Calculated properties

LDA gives monoclinic indium sulfide (space group C2/m) ((001)-plane biaxial strain: +3%, cell clamped out of plane) a computed minimum direct band gap of 0.889 eV. Experimentally, unstrained In2S3 (β, tetragonal, spinel type, I41/amd) has a smallest direct gap of 2.03 eV.
GW (G0W0@r2SCAN) predicts that LiAgGa2S4 (space group I-42m) (+2.4% biaxial strain in the (001) plane) has a computed minimum direct band gap of 2.732 eV.
evGW0@r2SCAN gives orthorhombic GaBNP (space group Pmc21) a computed minimum direct band gap of 1.665 eV.
PBEsol predicts that LaTaO4 (space group C2/c) has a computed minimum direct band gap of 4.157 eV.
r2SCAN+D3(BJ) gives 4H-SnS2 (space group P63mc) (at 2 GPa) a computed minimum direct band gap of 1.793 eV. In experiments on SnS2 (P-3m1) at ambient pressure, the smallest direct gap is 2.88 eV (optical measurement).
PBEsol predicts that tetragonal ordered Ge0.5Si0.5O2 (space group I41md) (uniaxially strained by +2% along [110], zero transverse strain) has a computed minimum direct band gap of 2.817 eV.
r2SCAN+D4 gives Be2HgZnSe4 (space group P3m1) a computed minimum direct band gap of 0.988 eV.
GW (G0W0@HSE06) gives trigonal GeSi2 (space group P-3m1) (-0.5% biaxial strain parallel to (0001)) a computed minimum direct band gap of 2.236 eV.
r2SCAN gives Pb2Hg3Te5 (space group I-4m2) a computed minimum direct band gap of 0.781 eV.
LDA+SOC gives TiPtSi (space group F-43m) (at 12 GPa) a computed minimum direct band gap of 1.386 eV.
PBEsol0 gives rhombohedral ordered NaSn0.5Ge0.5Cl3 (space group R3) (uniaxially strained by -1.5% along [1-100], zero transverse strain) a computed minimum direct band gap of 5.270 eV.
HSE06 gives SiP (space group R3m) a computed minimum direct band gap of 2.676 eV. Experiment gives SiP (Cmc21) a band gap of 1.71 eV.